LDA predicts that Bi4O3(BO3)2 (P21/c) has an atomic volume of 13.0 Å^3/atom. When it is measured, the volume is 13.55 Å³/atom (diffraction). MACE-MPA-0 (a learned potential that was trained on PBE), at its own relaxed structure and not DFT's predicts that ScAu2 (I4/mmm) has an atomic volume of 18.8 Å^3/atom. r2SCAN0 predicts that layered perovskite Sr2RuO4 has an atomic volume of 13.5 Å^3/atom. Experiment gives it a volume of 13.56 Å³/atom (diffraction). vdW-DF3-opt2 gives monoclinic ZrO2 (P21/c) an atomic volume of 11.8 Å^3/atom. As measured, ZrO2 (P21/c) has a volume of 11.74 Å³/atom (diffraction). revPBE+D3 gives Fe3P (I-4) an atomic volume of 10.7 Å^3/atom. HSE06 predicts that USi3 (Pm-3m) has an atomic volume of 16.2 Å^3/atom. Experiment gives USi3 (Pm-3m) a volume of 16.36 Å³/atom (diffraction). revPBE+D3 predicts that CaTe2O5 (P21/c) has an atomic volume of 16.6 Å^3/atom. Experiment gives it a volume of 16.87 Å³/atom (293 K, diffraction). vdW-DF2 gives Re2Al (I4/mmm) an atomic volume of 15.3 Å^3/atom. revPBE+D3 gives ErSi2 (P6/mmm) an atomic volume of 17.7 Å^3/atom. vdW-DF-cx gives TlBiS2 (R-3m) an atomic volume of 26.5 Å^3/atom. Measurements on it find a volume of 26.59 Å³/atom (295 K, diffraction). BLYP gives Pb2O3 (P21/c) an atomic volume of 17.2 Å^3/atom. When it is measured, the volume is 15.28 Å³/atom (diffraction). PBEsol gives MoI2 (Cmce) an atomic volume of 35.4 Å^3/atom. When MoI2 (Cmce) is measured, the volume is 34.64 Å³/atom (diffraction). RPBE predicts that rhombohedral Sb (R-3m) has an atomic volume of 33.4 Å^3/atom. Experimentally, it has a volume of 29.96 Å³/atom (4 K, diffraction). OFR2 gives chalcopyrite ZnGeP2 an atomic volume of 19.7 Å^3/atom. In the lab, ZnGeP2 (I-42d) shows a volume of 20.05 Å³/atom (diffraction). LAK gives CsTbCdSe3 (Cmcm) an atomic volume of 33.2 Å^3/atom. When it is measured, the volume is 31.23 Å³/atom (153 K, diffraction). r²SCAN gives ZnAl2O4 spinel an atomic volume of 9.4 Å^3/atom. Experimentally, ZnAl2O4 (Fd-3m) has a volume of 9.46 Å³/atom (diffraction).